First-principles data

Q: What does DFT (PBEsol) give for InGaAl₃Sb₅ in Imm2 (remark: doubtful)?
A: The ε_s is 17.4.

Q: What does DFT (r2SCAN) give for In2ZnSiTe4 in I-42m?
A: The ΔE_f is -0.26 eV/atom.

Q: What does hybrid DFT (HSE06) give for VMo in Fd-3m?
A: The mean density of states in a window of roughly ±0.2 eV centred on E_F is 0.704 states/eV per atom, the Fermi velocity averaged over the Fermi surface is 6.277 10⁵ m/s, the Hill shear modulus is 28.13 GPa, the Hill-averaged Young's modulus is 81.34 GPa, the second-order elastic constant C11 is 400.5 GPa and the second-order elastic constant C12 is 174.8 GPa.

Q: What does DFT (PBEsol) give for CuAlF6 in R-3 (remark: doubtful)?
A: The average electron effective mass is 5.41 m_e.

Task: estimate the r2SCAN+D3(BJ) result for C₆N₆O₃ in P6₃/m (at 1 GPa).
Answer: V/N 12.1 Å3/atom

In the lab, CaMoO4 (I41/a) shows a refractive index of 1.974 (powellite, tetragonal, at 589 nm).
Task: estimate the HSE06+BSE result for powellite (calcium molybdate).
Answer: binding energy of the lowest Q = 0 exciton 1.368 eV, spectral position of the lowest-energy bright exciton 3.812 eV and n at 589 nm including e–h interaction 2.110

In the lab, FeAs2 (Pnnm) shows a = 5.3, b = 5.984, c = 2.882 Å (diffraction, on the paper's own axes) and a density of 7.4 g/cm³ (loellingite).
Q: What does DFT (r2SCAN) give for löllingite (iron diarsenide)?
A: The unit-cell parameter a is 5.250 angstrom, the length of lattice vector b is 5.964 angstrom, the c lattice constant is 2.871 angstrom, the density is 7.599 g/cm³, the mean nearest-neighbour (NN) spacing is 2.358 angstrom and the shortest bond length from Fe to its first coordination sphere is 2.358 angstrom.

Task: estimate the PET-OMAD-S (machine-learned potential) result for ZrTi₄C₅ in I4/m.
Answer: Hill shear modulus 149.0 GPa, Hill-averaged Young's modulus 365.2 GPa, second-order elastic constant C11 459.7 GPa, second-order elastic constant C12 116.5 GPa, second-order elastic constant C13 92.63 GPa and second-order elastic constant C33 474.0 GPa